Calculated properties

[r²SCAN+U] TcAc2NiO6 (space group P2_1/c, #14): calculated band gap = 1.84 eV
[r2SCAN] LiCl (space group P63mc): density = 1.72 g/cm^3, formation energy with respect to competing phases = -1028 meV per atom, cohesive energy E_c = 3.51 eV atom⁻¹ [measured: LiCl (Fm-3m): cohesive energy = 3.59 eV per atom (with the zero-point energy taken out); LiCl (phase not stated): density = 2.1244 g/cm³ (100 K)]
[r2SCAN] RuScSr2O6 (space group C2/m, #12): volume = 12.7 A^3/atom
[PBE] Cs2SnSe3 (space group C2/m): magnetic moment = 0.00 μB per atom
[PBE] Nb2FeO6 (space group P4_2/mnm, #136): volume = 11.7 A^3/atom [measured: Nb2FeO6 (Pbcn): volume = 11.43 Å³/atom (diffraction)]
[PBE] TaNi4P2 (space group P42/mnm): formation energy = -0.59 eV atom⁻¹
[r2SCAN] SrIrBe (space group P63/mmc): volume = 20.0 A^3/atom
[r2SCAN] Ga2Be5Te8 (space group I-4m2, #119): formation energy = -0.42 eV atom⁻¹
[r2SCAN] Y2Co15Ga2 (space group R-3m): density = 8.15 g/cm^3, formation energy with respect to competing phases = 71 meV per atom, cohesive energy E_c = 4.55 eV atom⁻¹, total DOS at the Fermi energy = 0.66 per eV per atom
[PBEsol] CoYSi2 (space group Cmcm, #63): magnetic moment = 0.00 μB per atom
[r2SCAN] VBN2 (space group C2/m, #12): formation energy = -0.89 eV atom⁻¹
[r²SCAN+U] MoScMn2O6 (space group P1, #1): density = 4.98 g/cm^3, formation energy with respect to competing phases = 33 meV per atom